Calculated properties

In the lab, GeO2 (P3221) shows a volume of 13.53 Å³/atom (diffraction). At the MACE-MPA-0+D3(BJ) (machine-learned potential) level, alpha-quartz GeO$_{2}$ shows an average volume per atom of 14 Å3/atom.
At the PBE level, CSi$_{3}$ (P3m1, #156) shows an average volume per atom of 15 Å3/atom.
At the LDA level, Cd2SSe (P4/mmm) shows an average volume per atom of 21 Å3/atom.
At the PET-OMat-S (machine-learned potential) level, Li$_{5}$In$_{4}$ (P$\bar{3}$m1, #164) shows an average volume per atom of 20 Å3/atom.